DFT results

[rVV10] ordered In0.6Al0.4P (I-4m2): atomic volume = 24.3 A^3/atom
[DFT-LDA] CrB-type NbB (Cmcm): atomic volume = 11.1 A^3/atom [lab value: volume 11.39 Å³/atom (diffraction)]
[DFT-LDA] Rb2NaRhF6 (Fm-3m): atomic volume = 14.1 A^3/atom [lab value: volume 15.31 Å³/atom (diffraction)]
[PET-MAD-S 1.6 (machine-learned potential)] TiNbGeC (P63mc): atomic volume = 13.7 A^3/atom
[PBEsol+D3] ZnIn2SnO6 (R3), ε_[0001] = +2.4%, uniaxial: atomic volume = 12.3 A^3/atom
[r2SCAN+rVV10] La2O (P63mc): atomic volume = 25.5 A^3/atom
[EAM (force field)] Ti3WPd2 (Cmmm), at 4.5 GPa (remark: doubtful: it relaxed to a cell whose proportions differ from the given one's by over 8%): atomic volume = 16.5 A^3/atom
[DFT (r2SCAN)] LaNiAl (P-62m): atomic volume = 20.1 A^3/atom
[EAM (force field)] Ti3Cu (Pm-3n): atomic volume = 16.5 A^3/atom [lab value: Ti3Cu (P4/mmm): volume 15.53 Å³/atom (diffraction)]
[DFT (r2SCAN)] NiAs-type BaO: atomic volume = 20.5 A^3/atom
[PET-OMAD-S (machine-learned potential)] Cd3Zn3S2Te4 (Cm), +1% biaxial strain in the (001) plane: atomic volume = 28.2 A^3/atom
[r2SCAN+D4] AgMg2AlS4 (I-42m): atomic volume = 21.7 A^3/atom
[PET-OMat-S (machine-learned potential)] LaAgPdIn (R3m): atomic volume = 24.0 A^3/atom
[r2SCAN+rVV10] Sn3Si3N8 (R-3m): atomic volume = 10.6 A^3/atom
[DFT (r2SCAN)] LaPd4Zn (Cmmm): atomic volume = 18.1 A^3/atom
[MN15] stannite Cu2HgGeTe4 (I-42m): atomic volume = 28.5 A^3/atom